Calculated properties

Task: estimate the PBEsol result for tetragonal PbTiO3 (space group P4mm) (+1.5% uniaxial strain along [110]).
Answer: lowest optical phonon frequency at Γ (imaginary shown as negative) 74.45 cm-1, direction-averaged optical dielectric constant 7.357 and static refractive index n(0) averaged over directions 2.712
When unstrained PbTiO3 (P4mm) is measured, the electronic permittivity is 7 (300 K) and the refractive index is 2.668 (ceramic, at 633 nm).

Task: estimate the PBE+D3(BJ) result for HfSeTe (space group P3m1).
Answer: electronic DOS in a window of about ±0.2 eV centered on the Fermi energy 0.220 states/eV per atom and average electron speed at the Fermi level 4.166 10⁵ m/s

Task: estimate the PBE+D3(BJ) result for ordered W0.5Mo0.5S2 (space group P-6m2) (+2% biaxial strain in the (0001) plane, other dimensions held).
Answer: E_strained − E_unstrained 11.71 meV atom⁻¹ and mean in-plane stress σ∥ (positive = tensile) 5.468 GPa

Task: estimate the r²SCAN result for AuFeOS (space group R3m) (+1.2% biaxial strain in the (0001) plane).
Answer: maximum site-projected spin moment 2.022 μB

Q: What does PBE+D3(BJ) give for S3SeSnW (space group P3m1)?
A: The E_f is -0.4 eV per atom.

Task: estimate the PET-OMat-S (machine-learned potential) result for CuMo (space group P4/nmm).
Answer: V/N 14 Å3/atom

Q: What does LDA give for BCuSe2 (space group P3m1)?
A: The E_f is 0.1 eV per atom.

Q: What does LDA give for Li6O2ClBr (space group P4/mmm)?
A: The arithmetic mean of the Voigt and Reuss shear moduli is 43.23 GPa, the Hill-averaged Young's modulus is 105.0 GPa, the elastic modulus C11 is 110.9 GPa, the elastic modulus C12 is 36.78 GPa and the elastic modulus C13 is 36.14 GPa.

Q: What does PBEsol give for Al6C10Hf3Ta3 (space group P-3m1) (on the lattice of Hf3Zr3Al6C10)?
A: The nearest-neighbor distance averaged over all atoms is 2.125 Å and the ⟨dNN⟩ (Ta site, 6-fold coordination) is 2.317 Å.

Task: estimate the PBEsol result for diamond cubic tin.
Answer: bulk modulus B0 42 GPa
As measured, it has a bulk modulus of 42.6 GPa (α (diamond cubic)).

Q: What does PBE give for AgBiGe2P4 (space group I-4) (+1% biaxial strain in the (001) plane)?
A: The electronic DOS in a window of about ±0.2 eV centered on the Fermi energy is 0.142 states/eV per atom, the E_strained − E_unstrained is 0.827 meV atom⁻¹ and the mean in-plane stress σ∥ (positive = tensile) is 0.556 GPa.

Q: What does SevenNet-l3i5 (machine-learned potential) give for KO3Br (space group R3m)?
A: The V/N is 18 Å3/atom.
As measured, it has a volume of 16.95 Å³/atom (diffraction).

Q: What does PBEsol give for FeNi2Pt (space group Pmm2) (+1.5% uniaxial strain along [100], other dimensions held)?
A: The electronic DOS in a window of about ±0.4 eV centered on the Fermi energy is 0.949 states/eV per atom, the spin polarization near EF is -53.54 %, the maximum site-projected spin moment is 3.054 μB, the E_strained − E_unstrained is 2.498 meV atom⁻¹ and the uniaxial stress σ (positive in tension) is 4.787 GPa.

Task: estimate the r2SCAN+D3(BJ) result for an isolated sheet of ordered AlSe0.5S0.5 (remark: doubtful).
Answer: orientationally averaged effective hole mass (harmonic average) 2.861 m_e

Q: What does PBEsol give for Ir3Co5 (space group Cmm2)?
A: The V/N is 12 Å3/atom.

Q: What does LDA give for Ni8GeSi7 (space group Pm) (+3% biaxial strain in the (100) plane)?
A: The electronic DOS in a window of about ±0.4 eV centered on the Fermi energy is 0.338 states/eV per atom.